First-principles data

Boltzmann equation in r2SCAN run on ordered Mg0.5Cd0.5Se0.25S0.75 in R3m, temperature: 300 finished: BTE-calculated mean phonon thermal conductivity κ_ph at 300 K using the r²SCAN functional = 6.72 W/m·K, lattice thermal conductivity along the least conductive direction at 300 K (r2SCAN) = 3.66 W/m·K, maximum-to-minimum directional phonon thermal conductivity ratio at 300 K from the r²SCAN functional = 2.3, mean relative phonon linewidth at 300 K (r2SCAN) = 1.4 %, relative coherence contribution to the lattice thermal conductivity at 300 K (BTE, r2SCAN) = 2.62 %
Boltzmann equation in r2SCAN+rVV10 run on copper mercury gallium telluride (CuHg2GaTe4) in I-42m, temperature: 300 (remark: without scattering by electrons) finished: BTE-calculated mean phonon thermal conductivity κ_ph at 300 K using the r²SCAN functional = 1.40 W/m·K, minimum principal component of κ_ph(300 K) from the BTE at the r²SCAN level = 1.01 W/m·K, lattice thermal conductivity anisotropy ratio κ_max/κ_min at 300 K (BTE, r2SCAN) = 1.57
Boltzmann equation in r2SCAN run on Ga3Na2N3H2 in R3m, temperature: 300 finished: BTE-calculated mean phonon thermal conductivity κ_ph at 300 K using the r²SCAN functional = 22.22 W/m·K, lattice thermal conductivity along the least conductive direction at 300 K (r2SCAN) = 5.41 W/m·K, maximum-to-minimum directional phonon thermal conductivity ratio at 300 K from the r²SCAN functional = 5.7, mean relative phonon linewidth at 300 K (r2SCAN) = 1.0 %, relative coherence contribution to the lattice thermal conductivity at 300 K (BTE, r2SCAN) = 0.63 %
Boltzmann equation in r2SCAN run on zircon-type HfSiO4, temperature: 300 finished: BTE-calculated mean phonon thermal conductivity κ_ph at 300 K using the r²SCAN functional = 20.31 W/m·K, lattice thermal conductivity along the least conductive direction at 300 K (r2SCAN) = 19.3 W/m·K, lattice thermal conductivity anisotropy ratio κ_max/κ_min at 300 K (BTE, r2SCAN) = 1.15, average frequency-normalised phonon linewidth at 300 K (Boltzmann transport, r2SCAN) = 1.00 %, relative coherence contribution to the lattice thermal conductivity at 300 K (BTE, r2SCAN) = 1.60 % [measured: thermal conductivity 11 W/(m K) (polycrystal, 295 K)]
Boltzmann equation in r2SCAN+rVV10 run on ordered Mg0.5Cd0.5S in P3m1, temperature: 300 finished: BTE-calculated mean phonon thermal conductivity κ_ph at 300 K using the r²SCAN functional = 8.45 W/m·K, lowest directional κ_L at 300 K (r2SCAN+vdW) = 2.94 W/m·K, ratio of the largest to the smallest principal lattice thermal conductivity at 300 K in r2SCAN with van der Waals interactions = 3.8, mean relative phonon linewidth at 300 K (dispersion-corrected r2SCAN) = 1.0 %, relative coherence contribution to the lattice thermal conductivity at 300 K (BTE, r2SCAN) = 1.63 %
Boltzmann equation in r2SCAN run on silver copper scandium telluride (AgCuSc2Te4) in P3m1, temperature: 300 finished: BTE-calculated mean phonon thermal conductivity κ_ph at 300 K using the r²SCAN functional = 1.49 W/m·K, minimum principal component of κ_ph(300 K) from the BTE at the r²SCAN level = 0.90 W/m·K, lattice thermal conductivity anisotropy ratio κ_max/κ_min at 300 K (BTE, r2SCAN) = 1.99, average frequency-normalised phonon linewidth at 300 K (Boltzmann transport, r2SCAN) = 4.33 %, relative coherence contribution to the lattice thermal conductivity at 300 K (BTE, r2SCAN) = 7.40 %
Boltzmann equation in r2SCAN run on magnesium cobalt oxide (MgCo2O4) in Fd-3m, temperature: 300 finished: BTE-calculated mean phonon thermal conductivity κ_ph at 300 K using the r²SCAN functional = 64.28 W/m·K, minimum principal component of κ_ph(300 K) from the BTE at the r²SCAN level = 64.28 W/m·K, lattice thermal conductivity anisotropy ratio κ_max/κ_min at 300 K (BTE, r2SCAN) = 1.00, average frequency-normalised phonon linewidth at 300 K (Boltzmann transport, r2SCAN) = 0.39 %, relative coherence contribution to the lattice thermal conductivity at 300 K (BTE, r2SCAN) = 1.68 %
Boltzmann equation in r2SCAN+rVV10 run on potassium strontium cadmium germanide (K2Sr6Cd7Ge39) in R3, temperature: 300 finished: BTE-calculated mean phonon thermal conductivity κ_ph at 300 K using the r²SCAN functional = 0.44 W/m·K, minimum principal component of κ_ph(300 K) from the BTE at the r²SCAN level = 0.44 W/m·K, lattice thermal conductivity anisotropy ratio κ_max/κ_min at 300 K (BTE, r2SCAN) = 1.02, mean relative phonon linewidth at 300 K (dispersion-corrected r2SCAN) = 3.5 %, relative coherence contribution to the lattice thermal conductivity at 300 K (dispersion-corrected r2SCAN) = 53 %
Boltzmann equation in r2SCAN run on Be3Ca2N3F in Cmce, temperature: 300, grain: 20 finished: BTE-calculated mean phonon thermal conductivity κ_ph at 300 K using the r²SCAN functional = 7.66 W/m·K, minimum principal component of κ_ph(300 K) from the BTE at the r²SCAN level = 2.98 W/m·K, lattice thermal conductivity anisotropy ratio κ_max/κ_min at 300 K (BTE, r2SCAN) = 3.41, average frequency-normalised phonon linewidth at 300 K (Boltzmann transport, r2SCAN) = 1.55 %, relative coherence contribution to the lattice thermal conductivity at 300 K (BTE, r2SCAN) = 11.88 %, average lattice thermal conductivity at 300 K for a grain size of 20 nm (r2SCAN) = 5.5 W/m·K
Boltzmann equation in r2SCAN run on TiBe6Ge2O12 in P-1, temperature: 300 finished: BTE-calculated mean phonon thermal conductivity κ_ph at 300 K using the r²SCAN functional = 21.69 W/m·K, minimum principal component of κ_ph(300 K) from the BTE at the r²SCAN level = 19.09 W/m·K, lattice thermal conductivity anisotropy ratio κ_max/κ_min at 300 K (BTE, r2SCAN) = 1.36, average frequency-normalised phonon linewidth at 300 K (Boltzmann transport, r2SCAN) = 0.50 %, relative coherence contribution to the lattice thermal conductivity at 300 K (BTE, r2SCAN) = 2.00 %
Boltzmann equation in r2SCAN run on Pb4HfSn2TeO13 in P21, temperature: 300 finished: BTE-calculated mean phonon thermal conductivity κ_ph at 300 K using the r²SCAN functional = 0.86 W/m·K, minimum principal component of κ_ph(300 K) from the BTE at the r²SCAN level = 0.81 W/m·K, lattice thermal conductivity anisotropy ratio κ_max/κ_min at 300 K (BTE, r2SCAN) = 1.13, mean relative phonon linewidth at 300 K (r2SCAN) = 7.8 %, wave-like tunneling fraction of the lattice thermal conductivity at 300 K calculated with r2SCAN = 71 %
Boltzmann equation in r2SCAN+rVV10 run on HfSe2S in P21/m, temperature: 300 finished: BTE-calculated mean phonon thermal conductivity κ_ph at 300 K using the r²SCAN functional = 2.01 W/m·K, mean relative phonon linewidth at 300 K (dispersion-corrected r2SCAN) = 5.8 %, relative coherence contribution to the lattice thermal conductivity at 300 K (BTE, r2SCAN) = 6.97 %
Boltzmann equation in r2SCAN run on VSO4 in Cmcm, temperature: 300 (remark: without scattering by spins) finished: BTE-calculated mean phonon thermal conductivity κ_ph at 300 K using the r²SCAN functional = 14.36 W/m·K, lattice thermal conductivity along the least conductive direction at 300 K (r2SCAN) = 11.6 W/m·K, lattice thermal conductivity anisotropy ratio κ_max/κ_min at 300 K (BTE, r2SCAN) = 1.61
Boltzmann equation in r2SCAN run on YSi8O in R-3m, temperature: 300 finished: BTE-calculated mean phonon thermal conductivity κ_ph at 300 K using the r²SCAN functional = 32.09 W/m·K, lattice thermal conductivity along the least conductive direction at 300 K (r2SCAN) = 14.33 W/m·K, maximum-to-minimum directional phonon thermal conductivity ratio at 300 K from the r²SCAN functional = 2.9, mean relative phonon linewidth at 300 K (r2SCAN) = 0.6 %, relative coherence contribution to the lattice thermal conductivity at 300 K (BTE, r2SCAN) = 1.37 %
Boltzmann equation in r2SCAN run on In6Cu3TlSiTe13 in P1, temperature: 300 finished: BTE-calculated mean phonon thermal conductivity κ_ph at 300 K using the r²SCAN functional = 0.27 W/m·K, minimum principal component of κ_ph(300 K) from the BTE at the r²SCAN level = 0.24 W/m·K, lattice thermal conductivity anisotropy ratio κ_max/κ_min at 300 K (BTE, r2SCAN) = 1.23, average frequency-normalised phonon linewidth at 300 K (Boltzmann transport, r2SCAN) = 4.98 %, relative coherence contribution to the lattice thermal conductivity at 300 K (BTE, r2SCAN) = 45.62 %
Boltzmann equation in r2SCAN run on LiTlTe2 in I-42d, temperature: 300 finished: BTE-calculated mean phonon thermal conductivity κ_ph at 300 K using the r²SCAN functional = 2.20 W/m·K, minimum principal component of κ_ph(300 K) from the BTE at the r²SCAN level = 2.12 W/m·K, lattice thermal conductivity anisotropy ratio κ_max/κ_min at 300 K (BTE, r2SCAN) = 1.11, average frequency-normalised phonon linewidth at 300 K (Boltzmann transport, r2SCAN) = 1.90 %, relative coherence contribution to the lattice thermal conductivity at 300 K (BTE, r2SCAN) = 3.00 %
Boltzmann equation in r2SCAN+rVV10 run on TaOBr2 in C2/m, temperature: 300 finished: BTE-calculated mean phonon thermal conductivity κ_ph at 300 K using the r²SCAN functional = 9.35 W/m·K, minimum principal component of κ_ph(300 K) from the BTE at the r²SCAN level = 0.88 W/m·K, ratio of the largest to the smallest principal lattice thermal conductivity at 300 K in r2SCAN with van der Waals interactions = 16.4, mean relative phonon linewidth at 300 K (dispersion-corrected r2SCAN) = 1.5 %, relative coherence contribution to the lattice thermal conductivity at 300 K (BTE, r2SCAN) = 2.00 %
Boltzmann equation in r2SCAN+rVV10 run on MgAg2GeTe4 in I-4, temperature: 300 finished: BTE-calculated mean phonon thermal conductivity κ_ph at 300 K using the r²SCAN functional = 0.88 W/m·K, minimum principal component of κ_ph(300 K) from the BTE at the r²SCAN level = 0.85 W/m·K, lattice thermal conductivity anisotropy ratio κ_max/κ_min at 300 K (BTE, r2SCAN) = 1.04, average frequency-normalised phonon linewidth at 300 K (Boltzmann transport, r2SCAN) = 4.31 %, relative coherence contribution to the lattice thermal conductivity at 300 K (BTE, r2SCAN) = 9.75 %
Boltzmann equation in r2SCAN run on Co2Na2GeO6 in C2/m, temperature: 300 finished: BTE-calculated mean phonon thermal conductivity κ_ph at 300 K using the r²SCAN functional = 14.36 W/m·K, lattice thermal conductivity along the least conductive direction at 300 K (r2SCAN) = 4.61 W/m·K, maximum-to-minimum directional phonon thermal conductivity ratio at 300 K from the r²SCAN functional = 4.4, mean relative phonon linewidth at 300 K (r2SCAN) = 1.0 %, relative coherence contribution to the lattice thermal conductivity at 300 K (BTE, r2SCAN) = 2.95 %
Boltzmann equation in r2SCAN+rVV10 run on rhenium aluminum silicide (ReAlSi) in I4mm, temperature: 300, grain: 20 finished: BTE-calculated mean phonon thermal conductivity κ_ph at 300 K using the r²SCAN functional = 25.04 W/m·K, minimum principal component of κ_ph(300 K) from the BTE at the r²SCAN level = 23.93 W/m·K, lattice thermal conductivity anisotropy ratio κ_max/κ_min at 300 K (BTE, r2SCAN) = 1.07, average frequency-normalised phonon linewidth at 300 K (Boltzmann transport, r2SCAN) = 0.60 %, relative coherence contribution to the lattice thermal conductivity at 300 K (BTE, r2SCAN) = 0.28 %, average lattice thermal conductivity at 300 K for a grain size of 20 nm (r2SCAN+rVV10) = 7.46 W/m·K
Boltzmann equation in r2SCAN run on silver copper tantalum telluride (Ag2CuTaTe4) in P-42m, temperature: 300 finished: BTE-calculated mean phonon thermal conductivity κ_ph at 300 K using the r²SCAN functional = 2.66 W/m·K, minimum principal component of κ_ph(300 K) from the BTE at the r²SCAN level = 2.38 W/m·K, lattice thermal conductivity anisotropy ratio κ_max/κ_min at 300 K (BTE, r2SCAN) = 1.36, average frequency-normalised phonon linewidth at 300 K (Boltzmann transport, r2SCAN) = 2.46 %, relative coherence contribution to the lattice thermal conductivity at 300 K (BTE, r2SCAN) = 1.49 %
Boltzmann equation in r2SCAN+rVV10 run on CdZnI4 in I41cd, temperature: 300 finished: BTE-calculated mean phonon thermal conductivity κ_ph at 300 K using the r²SCAN functional = 0.29 W/m·K, minimum principal component of κ_ph(300 K) from the BTE at the r²SCAN level = 0.28 W/m·K, lattice thermal conductivity anisotropy ratio κ_max/κ_min at 300 K (BTE, r2SCAN) = 1.13, mean relative phonon linewidth at 300 K (dispersion-corrected r2SCAN) = 3.2 %, relative coherence contribution to the lattice thermal conductivity at 300 K (dispersion-corrected r2SCAN) = 37 %
Boltzmann equation in r2SCAN+D4 run on 2H-MoS2 in P63/mmc, temperature: 300 finished: BTE-calculated mean phonon thermal conductivity κ_ph at 300 K using the r²SCAN functional = 66.62 W/m·K, lowest directional κ_L at 300 K (r2SCAN+vdW) = 3.84 W/m·K, lattice thermal conductivity anisotropy ratio κ_max/κ_min at 300 K (BTE, r2SCAN) = 25.51, mean relative phonon linewidth at 300 K (dispersion-corrected r2SCAN) = 0.2 %, relative coherence contribution to the lattice thermal conductivity at 300 K (BTE, r2SCAN) = 0.04 % [measured: thermal conductivity 50 W/(m K) (multilayer, approximate)]
Boltzmann equation in r2SCAN run on thulium oxide (Tm2O3) in R-3c, temperature: 300 finished: BTE-calculated mean phonon thermal conductivity κ_ph at 300 K using the r²SCAN functional = 15.01 W/m·K, lattice thermal conductivity along the least conductive direction at 300 K (r2SCAN) = 14.4 W/m·K, lattice thermal conductivity anisotropy ratio κ_max/κ_min at 300 K (BTE, r2SCAN) = 1.06, average frequency-normalised phonon linewidth at 300 K (Boltzmann transport, r2SCAN) = 1.70 %, relative coherence contribution to the lattice thermal conductivity at 300 K (BTE, r2SCAN) = 2.00 % [measured: Tm2O3 (Ia-3): thermal conductivity 9.64 W/(m K) (300 K)]
Boltzmann equation in r2SCAN run on zinc antimonide (ZnSb2) in P41212, temperature: 300 finished: BTE-calculated mean phonon thermal conductivity κ_ph at 300 K using the r²SCAN functional = 6.44 W/m·K, minimum principal component of κ_ph(300 K) from the BTE at the r²SCAN level = 5.16 W/m·K, lattice thermal conductivity anisotropy ratio κ_max/κ_min at 300 K (BTE, r2SCAN) = 1.37, average frequency-normalised phonon linewidth at 300 K (Boltzmann transport, r2SCAN) = 0.77 %, relative coherence contribution to the lattice thermal conductivity at 300 K (BTE, r2SCAN) = 1.51 %
Boltzmann equation in r2SCAN run on chromium tungsten oxide (CrWO4) in C2/m, temperature: 300 (remark: without scattering by spins) finished: BTE-calculated mean phonon thermal conductivity κ_ph at 300 K using the r²SCAN functional = 34.87 W/m·K, lattice thermal conductivity along the least conductive direction at 300 K (r2SCAN) = 24.74 W/m·K, maximum-to-minimum directional phonon thermal conductivity ratio at 300 K from the r²SCAN functional = 2
Boltzmann equation in r2SCAN run on rutile GeO2 in P42/mnm, temperature: 300, grain: 20 finished: BTE-calculated mean phonon thermal conductivity κ_ph at 300 K using the r²SCAN functional = 46.74 W/m·K, minimum principal component of κ_ph(300 K) from the BTE at the r²SCAN level = 38.99 W/m·K, lattice thermal conductivity anisotropy ratio κ_max/κ_min at 300 K (BTE, r2SCAN) = 1.60, average frequency-normalised phonon linewidth at 300 K (Boltzmann transport, r2SCAN) = 0.86 %, relative coherence contribution to the lattice thermal conductivity at 300 K (BTE, r2SCAN) = 0.56 %, average lattice thermal conductivity at 300 K for a grain size of 20 nm (r2SCAN) = 14.4 W/m·K [measured: GeO2 (P42/mnm): thermal conductivity 52.9 W/(m K) (film, 1100 nm, along c, 300 K, time-domain thermoreflectance)]
Boltzmann equation in r2SCAN+rVV10 run on Sr2MgBi2 intermetallic in Cmc21, temperature: 300 finished: BTE-calculated mean phonon thermal conductivity κ_ph at 300 K using the r²SCAN functional = 1.54 W/m·K, minimum principal component of κ_ph(300 K) from the BTE at the r²SCAN level = 1.19 W/m·K, lattice thermal conductivity anisotropy ratio κ_max/κ_min at 300 K (BTE, r2SCAN) = 1.68, average frequency-normalised phonon linewidth at 300 K (Boltzmann transport, r2SCAN) = 1.92 %, relative coherence contribution to the lattice thermal conductivity at 300 K (BTE, r2SCAN) = 4.58 %
Boltzmann equation in r2SCAN run on GaBeNS in P3m1, temperature: 300, grain: 20 finished: BTE-calculated mean phonon thermal conductivity κ_ph at 300 K using the r²SCAN functional = 68.61 W/m·K, minimum principal component of κ_ph(300 K) from the BTE at the r²SCAN level = 30.67 W/m·K, lattice thermal conductivity anisotropy ratio κ_max/κ_min at 300 K (BTE, r2SCAN) = 2.85, average frequency-normalised phonon linewidth at 300 K (Boltzmann transport, r2SCAN) = 0.29 %, relative coherence contribution to the lattice thermal conductivity at 300 K (BTE, r2SCAN) = 0.38 %, average lattice thermal conductivity at 300 K for a grain size of 20 nm (r2SCAN) = 12.5 W/m·K
Boltzmann equation in r2SCAN run on Li2CaO2 in P-3m1, temperature: 300, grain: 20 finished: BTE-calculated mean phonon thermal conductivity κ_ph at 300 K using the r²SCAN functional = 9.26 W/m·K, minimum principal component of κ_ph(300 K) from the BTE at the r²SCAN level = 8.34 W/m·K, lattice thermal conductivity anisotropy ratio κ_max/κ_min at 300 K (BTE, r2SCAN) = 1.17, average frequency-normalised phonon linewidth at 300 K (Boltzmann transport, r2SCAN) = 2.64 %, relative coherence contribution to the lattice thermal conductivity at 300 K (BTE, r2SCAN) = 3.68 %, average lattice thermal conductivity at 300 K for a grain size of 20 nm (r2SCAN) = 4.6 W/m·K
Boltzmann equation in r2SCAN+rVV10 run on ordered Cs0.5Rb0.5GaO2 in Pbca, temperature: 300 finished: BTE-calculated mean phonon thermal conductivity κ_ph at 300 K using the r²SCAN functional = 1.43 W/m·K, mean relative phonon linewidth at 300 K (dispersion-corrected r2SCAN) = 4.3 %, relative coherence contribution to the lattice thermal conductivity at 300 K (dispersion-corrected r2SCAN) = 42 %
Boltzmann equation in r2SCAN run on Lu2O3 in R-3c, temperature: 300 finished: BTE-calculated mean phonon thermal conductivity κ_ph at 300 K using the r²SCAN functional = 15.63 W/m·K, lattice thermal conductivity along the least conductive direction at 300 K (r2SCAN) = 15.2 W/m·K, lattice thermal conductivity anisotropy ratio κ_max/κ_min at 300 K (BTE, r2SCAN) = 1.04, average frequency-normalised phonon linewidth at 300 K (Boltzmann transport, r2SCAN) = 1.70 %, relative coherence contribution to the lattice thermal conductivity at 300 K (BTE, r2SCAN) = 2.00 % [measured: Lu2O3 (cubic, Ia-3): thermal conductivity 12.5 W/(m K)]